Simulation summary

* tetragonal Ir2CuZn (P4mm, No. 99): r2SCAN meta-GGA cell volume per atom 13.5 A^3/atom
* orthorhombic MgFe3O5 (Cmcm, No. 63): r2SCAN meta-GGA (remark: not the ground state) cell volume per atom 9.8 A^3/atom
* TaNiSi (F-43m): PET-OMat-S (machine-learned potential) cell volume per atom 15.1 A^3/atom
* orthorhombic Fe5CoPdPt3 (Pmm2, No. 25): DFT (PBEsol) cell volume per atom 12.9 A^3/atom
* monoclinic NbVW2Si2C6 (Cm, No. 8): r2SCAN meta-GGA cell volume per atom 11.9 A^3/atom
* monoclinic Pt3TiTeSe7 (Cm, No. 8): rVV10 cell volume per atom 23.2 A^3/atom
* orthorhombic KHfBr2Cl (Cmcm, No. 63): DFT (PBEsol) cell volume per atom 27.9 A^3/atom
* scheelite-type LuVO4 (I41/a, No. 88): HSE06 hybrid DFT cell volume per atom 11.5 A^3/atom; vs experiment: LuVO4 (I41/amd): volume 12.80 Å³/atom (298 K, diffraction)
* orthorhombic Au3Cu4 (Fmmm, No. 69): r2SCAN meta-GGA cell volume per atom 14.1 A^3/atom
* MgPt8 (I4/mmm): EAM (force field) cell volume per atom 15.3 A^3/atom
* KC2N5H4O6 (P1): HSE06+D3 cell volume per atom 11.6 A^3/atom
* trigonal ordered Cs0.5Rb0.5CdP (P-3m1, No. 164): DFT-LDA cell volume per atom 29.2 A^3/atom
* orthorhombic CuGa2PSeS (C2221, No. 20): PET-OMAD-S (machine-learned potential) cell volume per atom 19.9 A^3/atom
* orthorhombic Ti8NbWN10 (Cmmm, No. 65): r2SCAN meta-GGA cell volume per atom 9.7 A^3/atom
* orthorhombic HfNb2WSi2 (Fmm2, No. 42): HSE06 hybrid DFT cell volume per atom 16.2 A^3/atom
* orthorhombic CsBr3 (Pnma, No. 62): r2SCAN meta-GGA cell volume per atom 40.4 A^3/atom
* trigonal MgLaAu2Zn2 (P-3m1, No. 164): DFT (PBEsol) cell volume per atom 19.9 A^3/atom
* trigonal TlCrOsO6 (P312, No. 149): PET-OMat-S (machine-learned potential) cell volume per atom 15.0 A^3/atom
* monoclinic Fe12GaSn (P2/m, No. 10): DFT (PBEsol) cell volume per atom 11.9 A^3/atom
* monoclinic ordered Sc0.25In0.25Al0.5N (C2/m, No. 12): PET-OMat-S (machine-learned potential) cell volume per atom 10.3 A^3/atom
* tetragonal Pt4Ag5 (I4/mmm, No. 139): DFT (PBEsol) cell volume per atom 15.8 A^3/atom
* tetragonal W2Ta5Mo (P4/mmm, No. 123): PET-OMat-S (machine-learned potential) cell volume per atom 17.3 A^3/atom
* BaSr2RhO5 (Immm): SevenNet-0 (machine-learned potential) cell volume per atom 15.7 A^3/atom
* monoclinic Sr2Ni5PdSn (Cm, No. 8): PET-OMat-S (machine-learned potential) cell volume per atom 17.8 A^3/atom